First-principles data

Co1 Ge2 Si2 Zr1 (R3m, #160) | r2SCAN | density of states within about 0.2 eV of the Fermi level: 0.261 states/eV per atom
Ge (germanium) (R-3, #148), external pressure of 8 GPa | PBEsol | density of states within about 0.2 eV of the Fermi level: 0.122 states/eV per atom | enthalpy relative to the diamond structure: 0.960 meV/atom
Mg1 O4 Sc2 (I4/mmm, #139), with the lattice vectors of MgY2O4 | PBEsol | calculated smallest direct gap: 2.404 eV
fluorite-type cobalt disilicide, external pressure of 2 GPa | rSCAN | density of states within about 0.2 eV of the Fermi level: 0.321 states/eV per atom | mean Fermi velocity: 7.862 10⁵ m/s
Co5 Ge6 Hf1 Ni1 (Cmm2, #35), external pressure of 15 GPa | vdW-DF-cx | calculated band gap: 0.0 eV
FeSi-type cobalt monogermanide, sheared by +1.8% between the [001] and [110] axes | PBEsol | energy relative to the unstrained cell: 1.160 meV/atom | shear stress: 1.736 GPa
F9 Pb1 Tl1 V2 (C2/c, #15) | PBE+U | largest spin moment on one atom: 1.900 μB
Co3 Cs4 F12 Mn1 (C2/m, #12) | r2SCAN | largest spin moment on one atom: 4.600 μB
ordered Ge0.375Si0.625 (Amm2, #38), under biaxial strain of -1% in the (100) plane | PBEsol (remark: doubtful: the gap is so narrow that the bands may be inverted) | hole mass (harmonic mean over directions): 0.176 m_e
In2AlP2As (Imm2) | mBJ | calculated band gap: 2.0 eV
C1 Mn1 O1 Si1 (Cm, #8), under biaxial strain of -1.5% in the (001) plane | PBE | hole mass (harmonic mean over directions): 1.182 m_e | largest spin moment on one atom: 4.012 μB | energy relative to the unstrained cell: 5.788 meV/atom | mean in-plane stress, positive in tension: -5.409 GPa
ordered TiSi0.75Ge0.25 (P2/m, #10), under biaxial strain of -0.5% in the (001) plane | PBE | longest distance from Ge to its first shell of neighbours: 3.022 Å | strain normal to the (001) plane: 0.463 %
Fe6Co5Ni (Pmmm), -1.6% uniaxial strain along [010] | PBE | magnetic moment: 2.2 μB/atom
Ge1 Nb1 Si5 W2 (Cm, #8) | rev-vdW-DF2 | volume: 14 Å³/atom
wurtzite AlN (P63mc), -0.75% biaxial strain in the (0001) plane | PBE+D3(BJ) | energy relative to the unstrained cell: 1.698 meV/atom | mean in-plane stress, positive in tension: -3.542 GPa
Hf1 Se1 Te1 (P3m1, #156), +3% strain along the [11-20] axis, no transverse cell relaxation | optB88-vdW | calculated band gap: 0.0 eV
SnSi3O8 (P3m1) | PBE | volume: 20 Å³/atom
wurtzite indium antimonide (P63mc, #186) | PBEsol | elastic constant C44: 16.62 GPa | Poisson's ratio (Hill average): 0.296 | Vickers hardness (empirical estimate): 3.052 GPa | longitudinal speed of sound in a polycrystal: 3.508 km/s | transverse speed of sound in a polycrystal: 1.888 km/s | elastic Debye temperature: 192.5 K [experimental value: InSb (F-43m): Poisson's ratio = 0.298 (isotropic average of measured elastic constants), longitudinal speed of sound = 3.8 km/s, transverse speed of sound = 1.91 km/s (293 K), Debye temperature = 200 K (calorimetric, limit at 0 K); InSb (zincblende, F-43m): microindentation hardness = 217 kgf/mm² (polycrystal)]
Al4Te2SeS, sheet | PBEsol (remark: doubtful) | ionization potential: 5.0 eV
C2 N1 Nb3 Ta3 (P3, #143) | PBE | calculated band gap: 0.0 eV
VOCl, sheet, +2% biaxial strain in its plane | WC | work function: 5.4 eV
ordered MoS1.5Se0.5, ultrathin sheet, isotropic in-plane strain of +0.5% | SCAN | hole mass (harmonic mean over directions): 2.675 m_e | energy relative to the unstrained cell: 0.827 meV/atom | mean in-plane stress, positive in tension: 0.795 N/m
Mo2 Rh1 (Fm-3m, #225), external pressure of 3 GPa | PBEsol | density of states within about 0.2 eV of the Fermi level: 1.065 states/eV per atom | mean Fermi velocity: 3.886 10⁵ m/s
As1 Au1 Li2 (Fm-3m, #225) | LDA | volume: 14 Å³/atom